compound; symmetry; system; method; remark; result; expt.
Cd2AsI; R3m; -; PBE+D3(BJ); -; average volume per atom 33 Å³/atom; -
MnCo3; P4/mmm; +2% biaxial strain in the (001) plane; revPBE; -; "DOS within ~0.2 eV of E_F 0.966 states/eV per atom; Fermi-surface average of v_F 2.151 10⁵ m/s; spin polarization around the Fermi energy -67.25 %; largest on-site spin moment 3.291 μB; strain energy 5.367 meV atom⁻¹; mean biaxial stress (tension positive) 3.744 GPa"; unstrained Co0.75Mn0.25 (alloy, Fm-3m): ordered moment = 0.6 μB (for Co, average moment)
SnGeS2; R-3m; -; DFT (LDA); -; ΔE_f -0.5 eV/atom; -
sodium indium tungstate; P2; -; DFT-PBEsol; -; average volume per atom 12 Å³/atom; NaInW2O8 (P2/c): volume = 12.27 Å³/atom (diffraction)
InGaTe2; R3m; -; PBE+D3(BJ); -; "D_calc 5.690 g/cc; average nearest-neighbour interatomic distance 2.690 Å; a 4.186 Å; cell parameter along the c axis 25.37 Å; average distance from the Te site to its 3 nearest neighbors 2.769 Å"; -
Ba3TaSn2O9; P4/mmm; on the lattice of Ba3TaTi2O9; DFT-PBE; doubtful; DOS within ~0.4 eV of E_F 0.120 states/eV per atom; -
Cs2LiBiBr6; P4/mmm; -; HSE06@PBE; -; computed minimum direct energy gap 1.722 eV; -
GeSb2S4; -; atomically thin sheet, -1.2% uniaxial strain in its plane, at right angles to a shortest lattice vector; DFT-HSE06; -; computed minimum direct energy gap 0.698 eV; -
HfTi4C2N3; Imm2; +1% biaxial strain in the (001) plane; PET-OMat-S (machine-learned potential); -; "strain energy 3.588 meV atom⁻¹; mean biaxial stress (tension positive) 5.475 GPa"; -
Mg4CdHgAs4; Pm; -; MACE-MPA-0 (machine-learned potential); -; ΔE_f -0.4 eV/atom; -
bcc Fe; Im-3m; -; DFT-PBE; -; average volume per atom 11 Å³/atom; volume = 11.76 Å³/atom (298 K, diffraction)
HfWMo2N4; C2/m; +3% biaxial strain in the (001) plane, other dimensions held; SevenNet-l3i5 (machine-learned potential); -; "strain energy 29.31 meV atom⁻¹; mean biaxial stress (tension positive) 15.04 GPa"; -
Mn3Co; Cmmm; -; SevenNet-l3i5 (machine-learned potential); -; average volume per atom 11 Å³/atom; -
Zr2Nb3N5; R-3m; -; DFT-PBEsol; doubtful: it includes the strain energy of another functional's geometry; ΔE_f -1.7 eV/atom; -
CoCrS2Br2; -; atomically thin sheet, +0.5% biaxial strain in its plane; DFT-PBE; doubtful; vacuum work function 5.8 eV; -
Cs4ZrGeCl12; R-3m; -; DFT-PBEsol; -; "D_calc 3.418 g/cc; average nearest-neighbour interatomic distance 2.661 Å; a 7.283 Å; cell parameter along the c axis 35.57 Å; average distance from the Zr site to its 6 nearest neighbors 2.461 Å"; -
Ti2MoN3; Immm; -; DFT-PBEsol; -; average volume per atom 9 Å³/atom; -
IrCu; Pm-3m; -; DFT-r2SCAN; -; "DOS within ~0.2 eV of E_F 1.739 states/eV per atom; Fermi-surface average of v_F 3.184 10⁵ m/s; energy difference ΔE with respect to the P-1 phase -141.9 meV atom⁻¹"; -
HfTi2V3N6; C2/m; +2% uniaxial strain along [001], other dimensions held; GFN1-xTB (tight binding); doubtful: it relaxed to a cell whose proportions differ from the given one's by over 8%; "strain energy 3.855 meV atom⁻¹; uniaxial stress (+ tensile, − compressive) 6.259 GPa"; -
Al3Ga3N4As2; Amm2; at 5 GPa; DFT-PBEsol; -; average volume per atom 14 Å³/atom; -
MoPtTe4; P-6m2; -; DFT (LDA); without LO-TO splitting; highest-frequency Γ mode without LO–TO splitting 270 cm-1; -
MnFePt3Ni3; Pmm2; -; DFT-PBEsol; -; computed VBM–CBM gap 0.0 eV; -
Hg4MgSeTe4; I-4; +0.75% uniaxial strain along [110]; DFT (LDA); -; "strain energy 0.164 meV atom⁻¹; uniaxial stress (+ tensile, − compressive) 0.221 GPa"; -
In5N2P3; Imm2; -; DFT-PBEsol; -; ΔE_f 0.0 eV/atom; -
CdHg2Zn2S5; Imm2; -1.5% biaxial strain in the (010) plane; Stillinger-Weber (force field); -; average volume per atom 22 Å³/atom; -
Zr4CdAlC2; P-6m2; -; DFT (LDA); -; DOS within ~0.2 eV of E_F 0.598 states/eV per atom; -
hcp Sr; P63/mmc; -; DFT-PBEsol; -; bulk modulus B 12 GPa; Sr (fcc, Fm-3m): bulk modulus = 11.6 GPa
NaBiS2; R-3m; -1.5% biaxial strain in the (0001) plane, other dimensions held; DFT-PBE; without LO-TO splitting; highest-frequency Γ mode without LO–TO splitting 256 cm-1; -
MgZnPI; P3m1; at 4 GPa; HSE06@PBE; -; computed minimum direct energy gap 1.951 eV; -
Na5Pb2O6; P-31m; -; SevenNet-0 (machine-learned potential); -; ΔE_f -1.2 eV/atom; -
fluorite-type PtSn2; -; on the lattice of PtIn2; PET-OMat-S (machine-learned potential); without LO-TO splitting; highest-frequency Γ mode without LO–TO splitting 141 cm-1; -
YPt2SnP; P4/nmm; -; DFT-r2SCAN; -; average volume per atom 20 Å³/atom; -